{"compound": "NbMoPt6", "space_group": "P4/mmm, no. 123", "method": "MN15-L", "net magnetization [μB per atom]": 0.40}
{"compound": "VGe2 (vanadium digermanide)", "space_group": "P6222, no. 180", "method": "LDA", "calculated energy band gap [eV]": 0.00}
{"compound": "anatase titania", "space_group": "I41/amd, no. 141", "system": "+1.5% shear strain between [001] and [110]", "experiment": "unstrained TiO2 (I41/amd): band gap = 3.4 eV", "method": "DD-RSH-CAM", "calculated energy band gap [eV]": 4.60}
{"compound": "AgBGeS4", "space_group": "I-4, no. 82", "method": "r2SCAN", "formation enthalpy [eV/atom]": -0.39}